DFT results

[r²SCAN] Sc6Ir3CuAg2 (space group Immm, no. 71): electronic DOS in a window of about ±0.4 eV centered on the Fermi energy = 0.563 states/eV per atom, highest Gamma-point phonon wavenumber of the calculated cell = 279.3 cm-1, Sc2IrCu–Sc2IrAg mixing energy (Fm-3m endmembers as reference) = 1.080 meV per atom
[r²SCAN] TaVSn (space group Imma, no. 74): electronic DOS in a window of about ±0.2 eV centered on the Fermi energy = 0.637 states/eV per atom, unscreened plasma energy averaged over polarisation directions = 3.190 eV, orientation-averaged ρλ product = 17.59 10⁻¹⁶ Ω m²
[r²SCAN] BeZn3S4 (space group R3m, no. 160), uniaxial [1-100] strain of +0.8%: average volume per atom = 18.4 Å³ per atom
[HSE] Cu2AgZn (space group P4mm, no. 99) (remark: doubtful: it includes the strain energy of another functional's geometry): ΔH_f = -0.01 eV atom⁻¹
[rSCAN] ordered K0.5Rb0.5GaTe2 (space group I422, no. 97): ΔH_f = -0.83 eV atom⁻¹
[HSE] LaCoPoO6 (space group P312, no. 149): ΔH_f = -1.67 eV atom⁻¹
[GGA-PBEsol] Hf2CN4 (space group P-3m1, no. 164): ε_s = 18.0
[HSE] WPd4 (space group I4/m, no. 87): average volume per atom = 14.7 Å³ per atom
[r²SCAN] B2 ruthenium monosilicide, uniaxial [111] strain of -2.4% (remark: without LO-TO splitting): top zone-centre optical mode = 299 cm-1
[GGA-PBEsol] WRuCoNi (space group Pmmm, no. 47), (001) plane strained biaxially by +3%: average volume per atom = 12.6 Å³ per atom
[r²SCAN] LiCaZnF6 (space group P312, no. 149), with the lattice vectors of LiSrZnF6: lowest Γ-point phonon frequency excluding acoustic modes (imaginary reported as negative) = 121.2 cm-1
[HSEsol+SOC] CaN6 (space group P21/m, no. 11): average volume per atom = 12.8 Å³ per atom
[HSE] molybdenum monoarsenide (space group P-6m2, no. 187): electronic DOS in a window of about ±0.4 eV centered on the Fermi energy = 0.346 states/eV per atom
[PET-OMAD-S (machine-learned potential)] ordered PbHg2Se1.5S1.5 (space group P1, no. 1), (001) plane strained biaxially by +2%: average volume per atom = 29.5 Å³ per atom
[MACE-MPA-0 (machine-learned potential)] Cs2BaSn2Te4 (space group C2/m) (remark: without LO-TO splitting): top zone-centre optical mode = 156 cm-1
[BLYP] ordered MgS0.25Te0.75 (space group R3m, no. 160): calculated minimum direct band gap = 1.899 eV
[GGA-PBEsol] Ni2CuGa (space group I-4m2): average volume per atom = 11.3 Å³ per atom
[TPSS] MgSc2Ga (space group Fm-3m): average volume per atom = 20.0 Å³ per atom
[GGA-PBEsol] mercury difluoride (space group Fm-3m, no. 225) (remark: doubtful): S-wave velocity of the polycrystalline material = 1.221 km/s
[HSE] Be2ZnCdTe4 (space group Pc): calculated bandgap energy = 2.75 eV
[r²SCAN] elemental manganese (space group R-3m, no. 166), (0001) plane strained biaxially by -2%: average volume per atom = 10.1 Å³ per atom; vs experiment: unstrained Mn (I-43m): volume 12.20 Å³/atom (diffraction)
[HSE] LuMo2Si2 (space group I4/mmm, no. 139): electronic DOS in a window of about ±0.2 eV centered on the Fermi energy = 0.555 states/eV per atom
[vdW-DF-cx] RbVBr6 (space group C2/m, no. 12): calculated bandgap energy = 0.29 eV
[HSE] PdCo8 (space group I4/mmm, no. 139), (001) in-plane biaxial strain of +3%, no out-of-plane cell relaxation (remark: doubtful: it relaxed to a cell whose proportions differ from the given one's by over 8%): net spin moment = 1.86 μ_B/atom
[AFQMC] Al4PN3 (space group Pm-3m, no. 221): compression modulus = 198 GPa
[SOGGA11] BaCrF6 (space group R-3m, no. 166), pressure: 8 GPa: electronic DOS in a window of about ±0.2 eV centered on the Fermi energy = 0.975 states/eV per atom, spin polarization P close to the Fermi level = 100 %, highest spin moment of any atom = 1.917 μ_B
[LAK] AgCNTe (space group Cm, no. 8): calculated bandgap energy = 1.97 eV
[GGA-PBEsol] Mg3HgS3Te (space group Pmm2) (remark: doubtful): harmonic average of the effective mass of holes over crystal directions = 0.489 m0
[optB88-vdW] half-Heusler HfPtGe: elastic constant C44 = 76.94 GPa, VRH Poisson's ratio = 0.317, polycrystalline longitudinal elastic wave velocity v_l = 4.295 km/s, S-wave velocity of the polycrystalline material = 2.222 km/s, θ_D from the mean sound velocity = 274.2 K
[PET-OMat-S (machine-learned potential)] HgAl2 (space group Fm-3m, no. 225), with the lattice vectors of AuAl2: lowest Γ-point phonon frequency excluding acoustic modes (imaginary reported as negative) = 248.5 cm-1
[GGA-PBEsol] BaZnSn (space group P63/mmc): ρλ along the c-axis = 136.4 10⁻¹⁶ Ω m²
[HSEsol] WMoNi2 (space group Pm): calculated bandgap energy = 0.00 eV